First-principles data

Al4Ga2O9 (space group C2/m, No. 12); r2SCANh; computed bandgap energy 5.42 eV
Pt2Tm5Te2 (space group Cmcm, No. 63); HSE06 (remark: 4f levels left out); computed bandgap energy 0.00 eV
triclinic CaSi2O5; evGW0; computed bandgap energy 8.68 eV
TiGaO3 (space group P-3, No. 147); HSE06; computed bandgap energy 2.85 eV
antifluorite K2Te; HSE06; computed bandgap energy 2.92 eV
calcite-type GaBO3 (space group R-3c, No. 167); TASK; computed bandgap energy 6.16 eV
Hg4MgTe5 (space group I-4m2, No. 119); HSE06; computed bandgap energy 0.44 eV
Zn3SeS2 (space group Cc, No. 9); HSE06; computed bandgap energy 3.05 eV
K3Ta3O12B2 (space group P-62m, No. 189); HSE06; computed bandgap energy 4.23 eV [experimental value: band gap = 4.2 eV (powder)]
ZnYPO (space group R-3m, No. 166); HSE06; computed bandgap energy 2.07 eV
CdZnTeS (space group R3m); r2SCAN; computed bandgap energy 1.04 eV
ScZnKTe3 (space group Cmcm, No. 63); HSE06; computed bandgap energy 1.76 eV